* Sr3V2O8 [R-3m], -2.4% biaxial strain in the (0001) plane: mBJ calculated Eg (direct) 4.533 eV [measured: unstrained Sr3V2O8 (R-3m): band gap = 3.75 eV (powder, UV-vis diffuse reflectance)]
* lead cadmium tin selenide PbCdSn2Se4 [C2/m], under biaxial strain of +1.5% in the (010) plane: AM05 calculated Eg (direct) 0.577 eV
* monoclinic lutetium oxide: LC-ωPBE calculated Eg (direct) 11.02 eV [measured: Lu2O3 (Ia-3): band gap = 5.79 eV (optical spectra)]
* zircon-type scandium vanadate, at 6 GPa: rev-vdW-DF2 calculated Eg (direct) 2.562 eV [measured: ScVO4 (I41/amd) at ambient pressure: optical gap = 3.49 eV (77 K, lowest band of the luminescence excitation spectrum)]
* SiC [Imm2], at 10 GPa: GFN1-xTB (tight binding) calculated Eg (direct) 1.767 eV [measured: SiC (cubic, F-43m) at ambient pressure: smallest direct gap = 6.0 eV (300 K)]
* ScBaGeF [P4/nmm], under biaxial strain of +2% in the (110) plane, other dimensions fixed: DD-r²SCANH calculated Eg (direct) 1.666 eV
* KLi2F3 [Immm]: evGW0@PBEsol calculated Eg (direct) 11.74 eV
* AlInPSb [Pmm2], at 2 GPa: HSE calculated Eg (direct) 0.954 eV
* GaIn2TeSe2 [P3m1], +1.6% [11-20] uniaxial strain: HISS calculated Eg (direct) 0.949 eV
* HgRb2GeSe4 [I-42m], under biaxial strain of -1% in the (100) plane: TASK calculated Eg (direct) 2.603 eV
* CsH2I [Pmmn]: r²SCAN+D3(BJ) calculated Eg (direct) 4.846 eV
* PbLiTeF [P4/nmm], at 6 GPa: HSE calculated Eg (direct) 1.579 eV
* Be2SnZn2S5 [Imm2]: mBJ calculated Eg (direct) 1.008 eV
* GeSiC2 [P-4m2], at 4 GPa: r²SCAN calculated Eg (direct) 2.168 eV
* PbCdGeO4 [Pmc2_1]: HSEsol+SOC (remark: doubtful) calculated Eg (direct) 0.399 eV
* silver indium aluminum oxide Ag2InAlO4 [P-3m1], lattice fixed to that of Ag2InGaO4: HSE calculated Eg (direct) 2.939 eV
* CdZn3Hg2S5Se [Cm], +2.4% biaxial strain in the (001) plane: HSE calculated Eg (direct) 1.372 eV, energy relative to the unstrained structure 9.231 meV atom⁻¹, average in-plane normal stress (+ tensile, − compressive) 2.615 GPa
* SiGeN2O [P1], under biaxial strain of +1.5% in the (001) plane, other dimensions fixed: GGA-PBEsol calculated Eg (direct) 3.407 eV
* calcium tin lead telluride Ca3Sn2PbTe6 [C2/m], under biaxial strain of +1% in the (001) plane: HSE calculated Eg (direct) 0.775 eV, energy relative to the unstrained structure 1.733 meV atom⁻¹, average in-plane normal stress (+ tensile, − compressive) 0.833 GPa
* potassium silver oxide KAgO [P4/nmm]: revPBE0 calculated Eg (direct) 1.956 eV
* thiogallate-type cadmium thioaluminate: DD-r²SCANH calculated Eg (direct) 4.801 eV [measured: band gap = 3.82 eV (single crystal, 295 K, transmittance and reflectance)]
* orthorhombic LaGaO3 [Pnma]: rev-vdW-DF2 calculated Eg (direct) 3.678 eV [measured: band gap = 4.4 eV]
* MgZnO2 [P4/nmm], at 3 GPa: revPBE0 calculated Eg (direct) 5.659 eV [measured: MgZnO2 (alloy, P63mc): band gap = 4.5 eV (film)]
* cadmium mercury zinc telluride Cd2HgZnTe4 [P3m1], applied [0001]–[11-20] shear of +6.75%: TASK calculated Eg (direct) 1.087 eV
* Al2InP2As [Cm]: TPSSh calculated Eg (direct) 2.279 eV
* In6NP4As [R3], under biaxial strain of +2% in the (0001) plane: r²SCAN+rVV10 (remark: doubtful: the gap is so narrow that the bands may be crossed or inverted) calculated Eg (direct) 0.073 eV
* barium calcium sulfide BaCaS2 [R-3m], under biaxial strain of +0.8% in the (0001) plane: WC calculated Eg (direct) 2.444 eV
* magnesium cadmium telluride MgCd3Te4 [I-42m]: GLLB-SC calculated Eg (direct) 2.065 eV
* lead mercury telluride Pb3HgTe4 [Pm]: HSE03 calculated Eg (direct) 1.223 eV
* antimony telluride [P-3m1]: B3LYP calculated Eg (direct) 1.143 eV
* Cd6S3Se2Te [R3m]: HSE calculated Eg (direct) 0.772 eV
* In4NAs2Sb [I-42m], at 0.5 GPa: r²SCAN0 calculated Eg (direct) 0.716 eV